monoclinic MnAl2Mg2S6 (space group C2/m)
functional: SCAN
remark: doubtful: it includes the strain energy of another functional's geometry
formation enthalpy: -1.35 eV atom⁻¹

monoclinic BiAgCa2S4 (space group P2/m)
functional: PBEsol
formation enthalpy: -1.17 eV atom⁻¹

trigonal TaSn2Sc3Ca3O14 (space group P321)
functional: HSE06
calculated minimum direct energy gap: 4.704 eV
harmonic mean of the directional hole effective masses: 1.679 m_0

tetragonal Ni2PdWGe2 (space group P4mm), shear strain of +3.38% between the [110] and [001] directions
functional: r2SCAN
density of states within about 0.2 eV of the Fermi energy: 0.750 states/eV per atom
strain energy: 2.585 meV per atom
σ_shear: 1.812 GPa

Cr2Ni2C (space group R-3m)
functional: r2SCAN
density of states within about 0.2 eV of the Fermi energy: 1.317 states/eV per atom

monoclinic CoBaSeSO8 (space group Cm), ↑↑ spin arrangement
functional: r2SCAN
net magnetic moment μ: 0.25 μB per atom

tetragonal BiGd4SbN4 (space group P4/mmm), using the Gd4BiSbO4 cell parameters
functional: HSE06
density of states within about 0.2 eV of the Fermi energy: 0.347 states/eV per atom
spin polarization near the Fermi level: 66.14 %
largest on-site spin moment: 6.904 μB

monoclinic Sn2CoCu3Ag2 (space group Pm)
functional: r2SCAN
unit cell dimension a: 4.657 Å
b-axis lattice constant: 4.412 Å
cell length c: 5.976 Å
mass density: 9.505 g/cm^3
average nearest-neighbor distance: 2.645 Å
β (conventional cell): 90.69 deg

monoclinic CCl3F3Si (space group C2/m), under 1 GPa
functional: r2SCAN+D3(BJ)
remark: without LO-TO splitting
highest-frequency Γ mode without LO–TO splitting: 1204 cm-1

tetragonal PtCrMo2N (space group P4/mmm)
functional: WC
density of states within about 0.2 eV of the Fermi energy: 0.953 states/eV per atom
spin polarization near the Fermi level: -2.88 %
largest on-site spin moment: 0.671 μB

W2SSeTe2 (space group P3m1)
functional: HSE06
calculated minimum direct energy gap: 0.590 eV

monoclinic Ag3RbS2 (space group C2/m)
functional: r2SCAN
mean atomic volume: 23.2 A^3/atom
lab value: volume 23.08 Å³/atom (diffraction)

hexagonal AuMgAs (space group P6_3/mmc)
functional: sX-LDA
calculated band gap: 0.00 eV

orthorhombic Sn2Ge3Se5 (space group Immm), (001)-plane biaxial strain: +3%
functional: r2SCAN
largest Ge–ligand distance in the first coordination shell: 2.986 Å
out-of-plane strain normal to (001): -1.760 %

tetragonal Hf4O5 (space group I4/m)
functional: WC
density of states within about 0.2 eV of the Fermi energy: 0.330 states/eV per atom

tetragonal Ga5CrY (space group P4/mmm), FM
functional: rMS-RPBEl
net magnetic moment μ: 0.41 μB per atom